Benchmark for Li8Ce7Ge10 (Cmmm)

Volume: calculated: DFT-r2SCAN 20.73 Å³/atom | measured: 20.79 Å³/atom (200 K, diffraction)